crystal; space group; case; theory; remark; magnetic moment [μB per atom]; experiment
Co3Ga; Fm-3m; -; OFR2; -; 1.1; -
CaFe3O4; Pm-3m; spins parallel; r2SCAN meta-GGA; -; 1.5; -
BiMn2F9; P-3m1, trigonal; -; optB88-vdW; -; 0.7; -
MnFe2PtPd2; P2/m, monoclinic; -; r2SCAN meta-GGA; not the ground state; 1.9; -
D019 Fe3Ga; P6_3/mmc, hexagonal; +3% isotropic strain within the (0001) plane; DFT (PBEsol); -; 1.6; -
PbMn4Se2Te3; I-4m2, tetragonal; -; mBEEF; -; 2.0; -
Fe3PtPd2Ni2; Amm2, orthorhombic; -; r2SCAN meta-GGA; -; 1.4; -
VFeAs2; Pmc2_1, orthorhombic; FM configuration; HSE06 hybrid DFT; -; 0.2; -
Mg2GdAg; I4/mmm; -; r2SCAN meta-GGA; -; 0.0; -
RaMnSO6; P312, trigonal; pressure: 6 GPa; HSE06 hybrid DFT; -; 0.3; -
Fe4AuGeC2; P-6m2; -; DFT-LDA; -; 0.5; -
Y2GdScS6; C2/m; -; HSE06 hybrid DFT; -; 0.7; -
H4CuO2Cl2; Pmna, orthorhombic; pressure: 5 GPa; r²SCAN+D3(BJ); -; 0.1; -
Co2NiPd; P4/nmm; -; DFT (PBEsol); -; 1.1; -
BaVCl6; R-3, rhombohedral; -; DFT (PBEsol); -; 0.1; -
Fe3Pd4; R3; -; HSE06 hybrid DFT; -; 1.6; -
NbCo7; Fm-3m, cubic; -; AM05; -; 1.0; -
FeCl3; -; sheet; DFT (PBEsol); not the ground state; 1.2; -
Mn2CoGe; F-43m; -; DFT (PBEsol); doubtful; 0.8; saturation moment per atom = 0.7475 μB (polycrystal, 5 K, SQUID)
La2NiGaO6; C2/m, monoclinic; (110)-layered antiferromagnetic order; GAM; -; 0.0; -
Mn2PtNi6; C2/m; -; AM05; -; 1.1; -
anti-ThCr2Si2-type Dy2BiO2; -; pressure: 5 GPa; HSE06 hybrid DFT; -; 2.0; -
Fe3Ir5; P2/m, monoclinic; -; HSE06 hybrid DFT; -; 0.0; -
FeNi6Zn; P4/mmm; -; DFT (PBEsol); -; 0.7; -